Computed values

Crystal; Symmetry; Case; Method; Remark; Result; experimental value
Zr2GeC; P63/mmc; on the lattice of Zr2PbC; PBEsol; -; density of states within about 0.2 eV of the Fermi level 0.437 states/eV per atom; -
CsIrF6; R-3m; uniaxially strained by -0.75% along [0001]; PBEsol+SOC; -; "largest spin moment on one atom 0.688 μB; largest orbital moment on one atom, in size 0.264 μB"; -
PbMn2F6; P-31m; ISPIN = 1; LDA+U; -; volume 13 Å³/atom; -
VPt7; Fm-3m; -; r2SCAN; -; bulk modulus 257 GPa; -
AgSbTe2; R-3m; -; AM05; -; volume 27 Å³/atom; AgSbTe2 (P4/mmm): volume = 27.91 Å³/atom (293 K, diffraction)
TiTaNiGa5; P4/mmm; -; r2SCAN; -; "transverse speed of sound in a polycrystal 2.935 km/s; elastic Debye temperature 393.9 K"; -
CoRuCu10; Cm; Imm2-ordered; r2SCAN; -; theoretical band gap 0.0 eV; -
Sr2SnGeP4; I-4; -; AM05; -; theoretical smallest direct gap 1.057 eV; -
SrPbHgO2Cl2; Cm; in the BaPbHgO2Cl2 lattice; PBEsol; -; elastic Debye temperature 142.1 K; -
In2Ga3Al2P7; R3m; uniaxially strained by +1.5% along [1-100]; PBEsol; doubtful; mean electron mass 0.13 m_e; -
Mg3LiHg2; P4/mmm; -; PBEsol; -; density of states within about 0.2 eV of the Fermi level 0.264 states/eV per atom; -
MgLa2VO6; R-3; -; PBEsol+SOC; -; "density of states within about 0.2 eV of the Fermi level 0.454 states/eV per atom; largest spin moment on one atom 0.913 μB; largest orbital moment on one atom, in size 0.022 μB"; -